Computed values

TiB (space group Pnma, no. 62), +2.4% biaxial strain in the (010) plane
functional: HSE06 hybrid DFT
theoretical bandgap: 0.0 eV
lab value: unstrained TiB (Pnma): band gap = 0 eV (a metal, no gap)

Cs2H2SSe (space group P-1, no. 2)
functional: revPBE0
theoretical bandgap: 4.8 eV

AsI2 (space group P-1, no. 2)
functional: r2SCAN+D3(BJ)
theoretical bandgap: 1.6 eV

Ti2MnIn (space group P4/mmm, no. 123)
functional: DFT-LDA
theoretical bandgap: 0.0 eV

Pb2SeTe (space group Fd-3m, no. 227)
functional: HSE12
theoretical bandgap: 1.2 eV
lab value: PbSe0.5Te0.5 (alloy, Fm-3m): band gap = 0.3 eV (300 K, optical gap)

CuZr (space group Cm, no. 8)
functional: revTPSS
theoretical bandgap: 0.0 eV

CuAlS2 (space group R3m)
functional: GAM
theoretical bandgap: 0.2 eV
lab value: CuAlS2 (chalcopyrite, I-42d): band gap = 3.6 eV

MoCu3Se4 (space group P-43m, no. 215)
functional: r2SCAN meta-GGA
theoretical bandgap: 0.0 eV

Tl2SCl4Br2 (space group I4/mmm)
functional: HSE06 hybrid DFT
theoretical bandgap: 2.5 eV

Ba6MgAg (space group I4/mmm)
functional: HSE03
theoretical bandgap: 0.0 eV

NaHgS (space group C2/m, no. 12), on the lattice of NaHgSe
functional: WC
theoretical bandgap: 1.7 eV

Mo4CoRh (space group F-43m, no. 216)
functional: HSE06 hybrid DFT
theoretical bandgap: 0.0 eV

Sc4AsSb2Bi (space group P2/m, no. 10), at 1 GPa
functional: r2SCAN meta-GGA
theoretical bandgap: 0.0 eV

IrCr2SbO8 (space group Cmmm, no. 65)
functional: r2SCAN meta-GGA
remark: doubtful
theoretical bandgap: 0.0 eV

C22H14 (space group P-1), at 0.5 GPa
functional: vdW-DF-C09
remark: doubtful: it relaxed to a cell whose proportions differ from the given one's by over 8%
theoretical bandgap: 0.1 eV
lab value: C22H14 (P-1) at ambient pressure: optical gap = 1.84 eV (single crystal, 20 K, transmission EELS)

Li2CdSi (space group Fm-3m, no. 225)
functional: rVV10
theoretical bandgap: 0.0 eV